DFT results

Compound	Symmetry	System	observed	Functional	Calculated E_g [eV]
SrSnP (strontium tin phosphide)	P4/nmm	-	band gap = 0 eV (a metal, no gap)	DFT (PBEsol)	0.00
MgCdS2 (magnesium cadmium sulfide)	P3m1	(11-20) surface, 6.1 Å thick film	-	HSE06@PBE	3.52